C5H6N2O4 (P-1), (010) plane strained biaxially by +3%, remaining dimensions unchanged by DD-RSH-CAM => computed direct band gap 7.897 eV
Cr1 Ru3 (Pm-3m), at the lattice parameters of CrCo3 by MACE-MPA-0 (machine-learned potential) => bulk modulus K 792 GPa
O (C2/m), external pressure of 3 GPa by RS-DDH => computed direct band gap 2.295 eV
Cu1 Pd7 (Fmmm) by r2SCAN => lowest optical phonon frequency at Γ (imaginary shown as negative) 87.59 1/cm
C5H5N3O (P-1) by r2SCAN+rVV10 => volume per atom 9.2 Å³ per atom [measured: volume = 9.62 Å³/atom (122 K, diffraction)]
F6 In2 Mo1 Na1 (Fm-3m) by PBEsol+SOC => net magnetic moment μ 0.30 μB per atom
Mg1 S5 Se3 Zn7 (P3m1) by PBEsol => CBM effective mass 0.15 m₀
Ag3 Cu1 S2 (I41/a), +1.6% (001) biaxial strain by PBEsol+D3(BJ) => CBM effective mass 0.44 m₀
Sc2O3 (P63/mmc), on the lattice of Ga2O3 by PBEsol => bulk modulus K 326 GPa [measured: unstrained Sc2O3 (Ia-3): bulk modulus = 198 GPa (single crystal, equation of state)]
Hf1 Pt2 Se4 Te2 (Cm), -1% (001) biaxial strain by HSE06+D3(BJ) => computed direct band gap 0.674 eV
As2 Ca4 Cl1 I1 (R-3m) by r2SCAN => formation energy from the elements -1.81 eV per atom
Bi4 Br3 Ca4 I1 O8 (Cm) by r2SCAN => directionally averaged hole effective mass (harmonic mean) 1.870 m₀